DFT results

[PBEsol] CuPt-ordered InAlP2 (R3m), Si substituting for Al, 1 in 7: unit-cell edge length a = 3.996 Å, c = 19.65 Å, average distance from the dopant site to its 4 nearest neighbors = 2.315 Å, per-atom volume change ΔV/V0 = -0.719 %
[PBE+D3(BJ)] 2H-WSe2 (P63/mmc), As substituting for Se, under -0.5% of biaxial strain in the (0001) plane, 1 in 16: unit-cell edge length a = 3.264 Å, c = 12.67 Å, average distance from the dopant site to its 3 nearest neighbors = 2.534 Å, per-atom volume change ΔV/V0 = -1.121 %
[PBEsol] Ga4PAs3 (Pm), Ge substituting for As (site 1 of 3), 8.33% Ge: unit-cell edge length a = 6.540 Å, cell parameter along the b axis = 3.936 Å, c = 6.837 Å, average distance from the dopant site to its 4 nearest neighbors = 2.410 Å, per-atom volume change ΔV/V0 = 0.010 %
[r2SCAN] β-Si3N4 (P63/m), C substituting for N (site 2 of 2), 12.5% C: unit-cell edge length a = 7.739 Å, c = 2.879 Å, average distance from the dopant site to its 3 nearest neighbors = 1.836 Å, per-atom volume change ΔV/V0 = 2.657 %
[PBE] BiSbSeTe2, sheet: unit-cell edge length a = 4.284 Å, thickness between the outermost atoms = 7.199 Å
[PBE] tetragonal W2Nb (I4/mmm), ε_biaxial = -1.6%, strain plane (001): unit-cell edge length a = 3.164 Å, c = 9.805 Å
[LDA] CuAu-ordered AlGaAs2 (P-4m2), C substituting for As (C(As)), 1-in-16 replacement: unit-cell edge length a = 3.919 Å, c = 5.541 Å, average distance from the dopant site to its 4 nearest neighbors = 1.990 Å, per-atom volume change ΔV/V0 = -3.945 %
[r2SCAN] anti-Ruddlesden–Popper Bi2Ca4O: unit-cell edge length a = 4.744 Å, c = 16.52 Å, density ρ = 5.309 g/cm³, mean nearest-neighbor separation = 2.714 Å, minimum distance between any two atoms = 2.372 Å; vs measured: a = 4.719 Å
[PBEsol] trigonal Zr2HfCN2 (P3m1): unit-cell edge length a = 3.238 Å, c = 7.910 Å
[r2SCAN] WGeSi (I4mm), Ga substituting for Ge, 1 in 9: unit-cell edge length a = 3.263 Å, c = 8.018 Å, average distance from the dopant site to its 10 nearest neighbors = 2.675 Å, per-atom volume change ΔV/V0 = 0.013 %
[PBEsol] triclinic Na3K3B2S6 (P-1): unit-cell edge length a = 6.833 Å, cell parameter along the b axis = 7.013 Å, c = 8.686 Å
[PBE] tetragonal Al3Sc (P4/mmm), Ge substituting for Al (Ge(Al)) (site 1 of 2), 4.17% Ge-doped, under -1.5% (001) epitaxial strain: unit-cell edge length a = 4.044 Å, c = 4.145 Å, average distance from the dopant site to its 12 nearest neighbors = 2.892 Å, per-atom volume change ΔV/V0 = 0.315 %
[PBE] orthorhombic InP (Cmc21): unit-cell edge length a = 4.199 Å, cell parameter along the b axis = 7.270 Å, c = 6.889 Å, density ρ = 4.605 g/cm³, mean nearest-neighbor separation = 2.573 Å, mean bond length at the P site for 4-fold coordination = 2.575 Å; vs measured: InP (F-43m): density 4.79 g/cm³ (theoretical density)
[PBEsol] rhombohedral SnBi2ZnO6 (R3), As substituting for Bi (As(Bi)) (site 2 of 2), 1-in-8 replacement: unit-cell edge length a = 5.700 Å, c = 14.36 Å, average distance from the dopant site to its 6 nearest neighbors = 2.296 Å, per-atom volume change ΔV/V0 = 0.688 %
[PBE] tetragonal ZnLaPO (P4/nmm), with -2.4% equibiaxial strain parallel to (001) in the ordered crystal's frame: unit-cell edge length a = 3.948 Å, c = 9.129 Å; vs measured: unstrained ZnLaPO (P4/nmm): a = 4.04, c = 8.908 Å (powder)
[PBEsol] TiAl (Pmmm), Ga substituting for Al (next to 7 Al and 5 Ti), 1 in 12: unit-cell edge length a = 3.041 Å, cell parameter along the b axis = 3.760 Å, c = 8.523 Å, average distance from the dopant site to its 12 nearest neighbors = 2.848 Å, per-atom volume change ΔV/V0 = -0.235 %
[r2SCAN] cubic Zn3AgTiP4 (P-43m): unit-cell edge length a = 5.625 Å
[PBE] tetragonal PtK2Cl4 (P4/mmm): unit-cell edge length a = 7.115 Å, c = 4.265 Å; vs measured: a = 6.981, c = 4.105 Å (single crystal, 120 K, X-ray diffraction)
[r2SCAN] orthorhombic Ti2SrBaO6 (Amm2): unit-cell edge length a = 3.945 Å, cell parameter along the b axis = 7.899 Å, c = 7.993 Å
[rVV10] hexagonal Mo3WS8 (P-6m2), Se substituting for S (Se(S)) (site 1 of 4), 1-in-24 replacement: unit-cell edge length a = 3.220 Å, c = 24.96 Å, average distance from the dopant site to its 3 nearest neighbors = 2.569 Å, per-atom volume change ΔV/V0 = 0.673 %
[PBE] C54-TiSi2, Sb substituting for Si (Sb(Si)), 6.25% Sb-doped, under +2.4% (001) epitaxial strain: unit-cell edge length a = 4.919 Å, cell parameter along the b axis = 8.463 Å, c = 8.598 Å, average distance from the dopant site to its 10 nearest neighbors = 2.813 Å, per-atom volume change ΔV/V0 = 1.011 %
[PBEsol] double perovskite NbYBa2O6: unit-cell edge length a = 8.409 Å, density ρ = 6.171 g/cm³, mean nearest-neighbor separation = 2.208 Å, minimum distance between any two atoms = 1.988 Å; vs measured: a = 8.436 Å, density 6.11 g/cm³
[r2SCAN] CdHgSe2 (Pmn21), Bi substituting for Se (next to 1 Cd and 3 Hg), 12.5% Bi: unit-cell edge length a = 4.283 Å, cell parameter along the b axis = 8.715 Å, c = 6.449 Å, average distance from the dopant site to its 4 nearest neighbors = 2.833 Å, per-atom volume change ΔV/V0 = 2.736 %
[PBEsol] orthorhombic IrRuO4 (Cmmm), P substituting for O (P(O)) (next to 2 Ir and 1 Ru), biaxial ε∥ = -1.5% on (100) ≡ {110}_tet, doping level 1/16: unit-cell edge length a = 6.232 Å, cell parameter along the b axis = 6.621 Å, c = 3.087 Å, average distance from the dopant site to its 3 nearest neighbors = 2.122 Å, per-atom volume change ΔV/V0 = 3.936 %